Simulation summary

| Formula | Symmetry | System | Theory | Remark | Result | measured |
|---|---|---|---|---|---|---|
| rocksalt KBr | - | - | PBEsol | - | cell length a 6.547 Å | a = 6.59 Å (rock salt, single crystal, X-ray diffraction) |
| WTe2 | Pmn21 | - | r²SCAN+D4 | the same as without the splitting, since it is a metal in r²SCAN+D4 | highest Γ-point phonon frequency including LO-TO splitting 240 cm^-1 | - |
| BaGa2Si2O8 | C2/c | - | HSEsol | - | formation energy from the elements -2.74 eV atom⁻¹ | - |
| half-Heusler MnNiSb | - | - | r²SCAN+rVV10 | - | theoretical band gap E$_g$ 0.00 eV | band gap = 0 eV (C1_b half-Heusler, metallic, no gap) |
| RuO$_2$ (ruthenium oxide) | P4$_2$/mnm | - | HSE06 | - | theoretical band gap E$_g$ 0.61 eV | band gap = 0 eV (rutile, metallic, no gap) |
| A15 V$_3$Ge | Pm-3n | - | r²SCAN | - | E$_{coh}$ 4.86 eV atom⁻¹ | - |
| Cr$_2$GaC (chromium gallium carbide) | P6$_3$/mmc | - | r²SCAN+rVV10 | in its own antiferromagnetic order | net magnetic moment μ 0.00 Bohr magnetons per atom | - |
| Mn3Al2Si3O12 | Ia-3d | - | vdW-DF2 | - | aggregate shear modulus 79.2 GPa; isotropic modulus of elasticity E 202 GPa; isotropic Poisson's ratio 0.277; C$_{11}$ 260 GPa; C$_{12}$ 96.1 GPa; C$_{13}$ 96.1 GPa | shear modulus = 96.3 GPa (spessartite, garnet, single crystal, 298 K, 95 mol% spessartite), Poisson's ratio = 0.274 (garnet, single crystal, 298 K, Hill average of single-crystal constants, resonance), C11 = 309.5 GPa (spessartite, garnet, single crystal, 298 K, 95 mol% spessartite), C12 = 114 GPa (295 K, Brillouin scattering) |
| K$_2$ZnSn$_2$Se$_6$ (potassium zinc tin selenide) | P4/ncc | on the r2SCAN+rVV10 structure | B3LYP | - | theoretical minimum vertical gap between the valence and conduction bands 2.84 eV | - |
| CaCl2-type CaBr$_2$ | Pnnm | - | LDA | - | theoretical minimum vertical gap between the valence and conduction bands 4.27 eV | - |
| D022 VAl$_3$ | - | - | optB88-vdW | - | volume per atom 14.7 Å³/atom | - |
| MnWO4 | P2/c | - | PBE+U | in its own antiferromagnetic order | net magnetic moment μ 0.00 Bohr magnetons per atom | - |
| TiBr$_2$ (titanium bromide) | P-3m1 | - | PBE0 | - | μ$_{spin}$(Ti) 1.60 Bohr magnetons | - |
| PrNi$_5$ intermetallic | P6/mmm | - | HSEsol | - | formation energy from the elements -0.24 eV atom⁻¹ | formation enthalpy = -160.6 kJ/mol (CaCu5 type) |
| rhombohedral S | R-3 | - | vdW-DF3-opt2 | - | cell length a 10.572 Å; c 4.137 Å | a = 10.818, c = 4.28 Å |
| PrLuSe$_3$ (praseodymium lutetium selenide) | Cmcm | - | vdW-DF-cx | - | cell length a 4.005 Å; lattice parameter b 12.933 Å; c 9.899 Å | a = 4.005, b = 12.996, c = 9.865 Å (193 K, diffraction, on the paper's own axes) |
| GdIn$_3$ intermetallic | Pm-3m | - | PBE | - | volume per atom 25.6 Å³/atom | - |
| Ba$_5$Ta$_4$O$_{15}$ (barium tantalum oxide) | P-3m1 | - | revPBE | of the electrons alone, at long wavelengths | refractive index 2.15; birefringence Δn 0.123 | - |
| δ-AuSn | P63/mmc | - | optB88-vdW | - | cell length a 4.401 Å; c 5.704 Å | a = 4.314, c = 5.512 Å (NiAs type) |
| NaVSi$_2$O$_6$ | C2/c | - | rVV10 | - | aggregate shear modulus 66.4 GPa; isotropic modulus of elasticity E 167 GPa; isotropic Poisson's ratio 0.255; C$_{11}$ 217 GPa; C$_{12}$ 87.2 GPa; C$_{13}$ 52.1 GPa | - |
| Er | P6$_3$/mmc | - | revPBE+D3 | - | aggregate shear modulus 31.9 GPa; isotropic modulus of elasticity E 77.5 GPa; isotropic Poisson's ratio 0.216; C$_{11}$ 87.9 GPa; C$_{12}$ 25.1 GPa; C$_{13}$ 22.2 GPa | shear modulus = 28.3 GPa (CRC handbook value), Young's modulus = 69.9 GPa (hexagonal), Poisson's ratio = 0.237 (hcp, 300 K), C11 = 86.3 GPa (hcp, single crystal, 298 K, adiabatic), C12 = 29.4 GPa (single crystal), C13 = 22.7 GPa (hcp, single crystal, 298 K, adiabatic) |
| Pb$_2$Nb$_2$O$_3$(SeO$_3$)$_4$ | C2/c | - | vdW-DF2 | - | volume per atom 16.9 Å³/atom | volume = 15.45 Å³/atom (293 K, diffraction) |
| Pr2Te4O11 | C2/c | - | rev-vdW-DF2 | 4f levels left out | theoretical band gap E$_g$ 3.20 eV | - |
| lakargiite (CaZrO$_3$) | - | - | HSE06 | - | cell length a 5.757 Å; lattice parameter b 8.004 Å; c 5.576 Å | a = 4.02 Å (perovskite, on the paper's own axes) |